First-principles data

formula; space group; system; functional; remark; calculated smallest direct gap [eV]; expt.
GaAs; -; -1.5% isotropic strain within the (001) plane; GW (G0W0 from PBEsol); -; 1.383; unstrained GaAs (sphalerite, F-43m): band gap = 1.43 eV (at Γ)
Cd₂SnZnO₄; Pmm2; uniaxially strained by -1.5% along [001], zero transverse strain; HSE06@PBE; -; 2.331; -
h-BN; P63/mmc; at 1 GPa; HSE06@PBE; -; 4.711; BN (hexagonal (layered), P63/mmc): smallest direct gap = 6.42 eV (film, 300 K, photocurrent excitation spectroscopy)
ordered Ge₀.₂₅Si₀.₇₅O₂; C2; -; SCAN; -; 5.421; -
MgPbSSe; P3m1; cell parameters taken from MgCdSSe; GW (G0W0 from PBE); -; 1.987; -
ordered W₀.₅Mo₀.₅Se₂; P6̄m2; strained +1.2% in shear between [11̄00] and [112̄0]; PBE0@PBE; -; 2.646; unstrained W0.5Mo0.5Se2 (alloy, P63/mmc): smallest direct gap = 1.6 eV (80 K, reflectance)
chalcopyrite ZnSnAs₂; -; pressurized to 6 GPa; revPBE; doubtful: the gap is so narrow that the bands may be crossed or inverted; 0.134; ZnSnAs2 (I-42d) at ambient pressure: band gap = 0.59 eV (single crystal)
2H-SnS2; P-3m1; -; PBE; -; 1.711; smallest direct gap = 2.88 eV (CdI2 type (C6), direct transition, optical absorption)
cubic LaAlO3; Pm-3m; -; GW (G0W0 from PBEsol); -; 5.036; LaAlO3 (R-3c): band gap = 5.6 eV (single crystal, optical measurement)
AgLuO₂; R3̄m; -; PBE0@PBE; -; 4.196; -
Mg3ZnO4; Cmmm; +2.4% biaxial strain in the (001) plane; PBEsol; -; 3.066; -
cubic perovskite PbHfO₃; -; -; PBE; -; 2.475; PbHfO3 (perovskite, Pbam): band gap = 3.4 eV (optical measurement)
Ca2NH; P-3m1; -; r2SCAN; -; 2.082; -
alpha-LiAlO2; R-3m; +1% biaxial strain in the (0001) plane; HSE06@PBE; -; 8.164; -
ordered In₀.₇₅Ga₀.₂₅Se₀.₅S₀.₅; P3m1; +3% isotropic strain within the (0001) plane; HSE06; doubtful: the step to a band edge, which was taken from another method's bands, may not hold here; 0.818; -
anatase TiO2; I41/amd; +1.5% biaxial strain in the (001) plane; PBE; -; 2.348; unstrained TiO2 (anatase, I41/amd): smallest direct gap = 3.5 eV